Simulation summary

r²SCAN predicts that bismuth oxide (space group P62) has an optical dielectric constant calculated with r2SCAN of 4.35. r²SCAN gives Cd5Se4S (space group P3m1) an optical dielectric constant calculated with r2SCAN of 6.19. r²SCAN predicts that Ag2TeS3 (space group Cc) has an optical dielectric constant calculated with r2SCAN of 8.96. r²SCAN gives K4PbO4 (potassium lead oxide) (space group P-1) an optical dielectric constant calculated with r2SCAN of 2.91. r²SCAN predicts that Tm3ScS6 (thulium scandium sulfide) (space group Ia-3) has an optical dielectric constant calculated with r2SCAN of 5.83. r²SCAN predicts that aluminum phosphate (space group P21) has an optical dielectric constant calculated with r2SCAN of 2.10. In the lab, AlPO4 (P3221) shows an electronic permittivity of 2.32 (in the basal plane, optical value quoted from Weber's handbook). r²SCAN predicts that silver metasilicate (space group Aem2) has an optical dielectric constant calculated with r2SCAN of 3.97. r²SCAN predicts that scheelite-type LuVO4 (space group I41/a) has an optical dielectric constant calculated with r2SCAN of 4.84. r²SCAN predicts that KInSe2 (space group I4/mcm) has an optical dielectric constant calculated with r2SCAN of 5.40. r²SCAN gives sodium niobate (space group Pbcm) an optical dielectric constant calculated with r2SCAN of 3.34. r²SCAN gives β-dicalcium silicate (space group P21/c) an optical dielectric constant calculated with r2SCAN of 3.10. r²SCAN predicts that ilmenite-type MgGeO3 (space group R-3) has an optical dielectric constant calculated with r2SCAN of 3.38. r²SCAN predicts that magnesium selenide (space group F-43m) has an optical dielectric constant calculated with r2SCAN of 3.31. As measured, MgSe (rock-salt, Fm-3m) has an electronic permittivity of 5.95. r²SCAN predicts that In2GeTe4 (space group I-4) has an optical dielectric constant calculated with r2SCAN of 10.83. r²SCAN predicts that β-indium monoselenide (space group P63/mmc) has an optical dielectric constant calculated with r2SCAN of 7.08. Experimentally, InSe (P63/mmc) has an electronic permittivity of 6.7 (β, in the basal plane, 298 K, Lorentz oscillator reflectance fit). r²SCAN gives ZnGa2GeP4 (space group I-4) an optical dielectric constant calculated with r2SCAN of 9.99. r²SCAN predicts that Ba2SrCa2B3O9Cl (space group C2221) has an optical dielectric constant calculated with r2SCAN of 3.03. r²SCAN predicts that lanthanum fluoride (space group P63/mmc) has an optical dielectric constant calculated with r2SCAN of 2.76. r²SCAN predicts that yttrium oxide (space group Fddd) has an optical dielectric constant calculated with r2SCAN of 3.54. As measured, Y2O3 (Ia-3) has an electronic permittivity of 3.72 (square of refractive index). r²SCAN predicts that MgBaGeTe4 (space group I-4) has an optical dielectric constant calculated with r2SCAN of 6.92. r²SCAN predicts that vanadium dioxyfluoride (space group P1) has an optical dielectric constant calculated with r2SCAN of 4.84. r²SCAN gives Cs10MoAs14O3SI2 (space group P1) an optical dielectric constant calculated with r2SCAN of 4.31. r²SCAN gives MgS (space group I4/mcm) an optical dielectric constant calculated with r2SCAN of 3.67. Experiment gives MgS (rock-salt, Fm-3m) an electronic permittivity of 5.11. r²SCAN gives Sc2Ti2O7 (scandium titanium oxide) (space group C2/m) an optical dielectric constant calculated with r2SCAN of 4.28. r²SCAN predicts that BeO (space group I41md) has an optical dielectric constant calculated with r2SCAN of 2.82. Experiment gives BeO (wurtzite, P63mc) an electronic permittivity of 3. r²SCAN predicts that Sr5Bi6NiO12Br6 (space group Amm2) has an optical dielectric constant calculated with r2SCAN of 4.42. r²SCAN predicts that Cs2Ba2Te3 (space group I4/mmm) has an optical dielectric constant calculated with r2SCAN of 4.27. r²SCAN gives Zn2Ti3O8 (zinc titanium oxide) (space group P21) an optical dielectric constant calculated with r2SCAN of 3.57. r²SCAN predicts that κ-alumina has an optical dielectric constant calculated with r2SCAN of 3.03. In the lab, Al2O3 (R-3c) shows an electronic permittivity of 3.1 (single crystal, 300 K). r²SCAN gives Tl2Cd3Te4 (thallium cadmium telluride) (space group P-4m2) an optical dielectric constant calculated with r2SCAN of 9.55. r²SCAN gives anti-Ruddlesden–Popper Ca4As2O an optical dielectric constant calculated with r2SCAN of 6.93. r²SCAN gives barium oxide (space group P42/mnm) an optical dielectric constant calculated with r2SCAN of 3.34. When BaO (Fm-3m) is measured, the electronic permittivity is 3.9 (from n squared).